First-principles data

According to r²SCAN, La6TeO12 [R-3] has an energy of formation of -3.27 eV/atom. According to r²SCAN, KMgAs [F-43m] has a net moment of 0.00 μB/atom. At the r²SCAN level, Sr4Al6O11Te [Cm] shows a volume of 18.4 Å³/atom. According to GGA-PBE, NaSnTe2 [R-3m] has a density of 5.20 g/cm³, an energy above competing phases of 24 meV/atom, a cohesive energy of 2.76 eV/atom and a states at Fermi level of 0.47 per eV per atom. In experiments on V2O5 (Pmmn), the volume is 12.80 Å³/atom (292 K, diffraction). According to r²SCAN, V2O5 [Pna21] has a volume of 14.6 Å³/atom. According to PBEsol, quasi-harmonic to first order, Li3Tl2Pb [P-3m1] has a mean linear thermal expansion at 300 K by PBEsol of 34.6 10⁻⁶/K, a mean Grüneisen parameter at 300 K by PBEsol of 1.73 and a thermal pressure coefficient at 300 K by PBEsol of 3.27 MPa/K. According to r²SCAN+rVV10, LiGaH4 [P-43m] has a volume of 10.9 Å³/atom. At the r²SCAN level, SrHgTi2O6 [Pmc21] shows an electronic permittivity of 5.95, a lowest optical vibration of 56 cm⁻¹, a highest vibration at Γ, with the longitudinal shift of 799 cm⁻¹, a largest principal refractive index of 2.51 and a largest principal Born charge of Ti of 6.57 e. At the r²SCAN+rVV10 level, CuAlI2Cl4 [I-42m] (remark: the magnetic order is undecided) shows a largest atomic moment of 0.08 μB, a magnetisation of 0.01 T, a size of the spin polarisation at Fermi level of 58 % and a lead of parallel spins over the best other order of 1 meV per magnetic atom. According to a calculation of effective masses (r²SCAN on HSE06's structure, without spin-orbit coupling), CaIn2O4 [Fd-3m] has a distance from the holes' edge to the other spin's of 0.00 eV. According to r²SCAN, BiThTe [P4/nmm] has a resistivity at 300 K of a square wire 8 nm wide in r2SCAN of 36.7 μΩ cm. According to r²SCAN, of the electrons alone, at long wavelengths, CsTlF4 [Amm2] has a refractive index of 1.520 and a birefringence of 0.029. According to GGA-PBEsol, Mg2HfAl5B4 [P-6m2] (wavelength: 532, thickness: 10) has a chroma C* of 2, a share of sunlight that a flat surface absorbs of 15 %, a share of daylight that a film 10 nm thick passes of 15 % and a width of the hyperbolic range of photon energy of 0.00 eV. At the r²SCAN+rVV10 level, LiAl(BF4)F3 [R3] shows an energy of formation of -3.32 eV/atom. According to HSE, TaNbO2Cl4 [C2] has a calculated least direct gap of 1.80 eV. According to r²SCAN+rVV10, Cs2HgPdCl6 [I4/mmm] has a density of 4.52 g/cm³, an energy above competing phases of -17 meV/atom and a cohesive energy of 2.94 eV/atom.